At the r2SCAN level, orthorhombic Cu5TeS2 (Cmc21) shows a volume of 17.8 Å³/atom.
At the r2SCAN level, CuGa2PN4 (Pmn21) shows a volume of 10.5 Å³/atom.
At the r2SCAN level, monoclinic Na9CaZr24N36 (P2) shows a volume of 13.3 Å³/atom.
At the r2SCAN level, PdOsSbTe3 (P21) shows a volume of 24.2 Å³/atom.
At the r2SCAN level, trigonal NiCu4C4 (P-3m1) shows a volume of 11.0 Å³/atom.
At the r2SCAN level, Rb5Ba3WSb3O16 (P1) shows a volume of 19.6 Å³/atom.
At the r2SCAN level, double perovskite NaLa2TaO6 shows a volume of 13.9 Å³/atom.
According to r2SCAN, monoclinic Li2Nb4O11 (C2/c) has a volume of 12.1 Å³/atom.
According to r²SCAN+rVV10, tetragonal BaTaN2 (P4/nmm) has a volume of 16.9 Å³/atom.
At the r²SCAN+rVV10 level, cubic Zn15GeTe16 (I-43m) shows a volume of 28.6 Å³/atom.
According to r²SCAN+rVV10, orthorhombic MgZn8P2Se6 (Imm2) has a volume of 21.5 Å³/atom.
According to r²SCAN+rVV10, GdIn7Se19S (P21) has a volume of 28.3 Å³/atom.
At the r2SCAN level, triclinic Sr3LaTa3O11(O2) (P1) shows a volume of 12.9 Å³/atom.
According to r²SCAN+rVV10, monoclinic BaAu2Sb2 (P21/m) has a volume of 26.3 Å³/atom.
According to r2SCAN, trigonal CdGa35N36 (P3m1) has a volume of 11.5 Å³/atom.
At the r2SCAN level, NiZn5As4 (P-42m) shows a volume of 19.1 Å³/atom.
At the r2SCAN level, rhombohedral Ni4Zn2AlGe (R-3m) shows a volume of 11.7 Å³/atom.
At the HSE06+D3 level, triclinic W4Sb(N2)(N3)23 (P1) shows a volume of 15.7 Å³/atom.
According to r2SCAN, hexagonal Ni2Pt2B (P63/mmc) has a volume of 11.7 Å³/atom.
According to r2SCAN, tetragonal Re5Al8 (I4/m) has a volume of 14.3 Å³/atom.
In the lab, Li4RhH4 (I4/m) shows a volume of 9.18 Å³/atom (diffraction). At the PBEsol level, tetragonal Li4RhH4 (I4/m) shows a volume of 8.7 Å³/atom.
At the r2SCAN level, hexagonal TiMoC2 (P63/mmc) shows a volume of 10.1 Å³/atom.
At the r2SCAN level, triclinic NiZn20Si19P40 (P1) shows a volume of 18.9 Å³/atom.
According to HSE06, Mg7GeMo16O56 (P1) has a volume of 16.5 Å³/atom.
According to r2SCAN, rhombohedral Mg2HfTi2CN4 (R3m) has a volume of 10.4 Å³/atom.
Measurements on AlAs (F-43m) find a volume of 22.67 Å³/atom (diffraction). At the r²SCAN+rVV10 level, wurtzite AlAs (P63mc) shows a volume of 22.7 Å³/atom.
At the r²SCAN+rVV10 level, monoclinic Na3SbO (Cm) shows a volume of 21.6 Å³/atom.
According to r2SCAN, monoclinic SrCaBiTaO6 (P21) has a volume of 14.0 Å³/atom.
As measured, MgTe (P63mc) has a volume of 33.00 Å³/atom (diffraction). At the rev-vdW-DF2 level, orthorhombic MgTe (Pnma) shows a volume of 33.5 Å³/atom.
According to r2SCAN, monoclinic Li2Sr3Al2ON4 (P21/c) has a volume of 13.5 Å³/atom.
According to r²SCANh, trigonal In2WO6 (P321) has a volume of 12.2 Å³/atom.
When LaNi3 (R-3m) is measured, the volume is 15.56 Å³/atom (diffraction). At the r²SCAN+rVV10 level, rhombohedral LaNi3 (R-3m) shows a volume of 14.8 Å³/atom.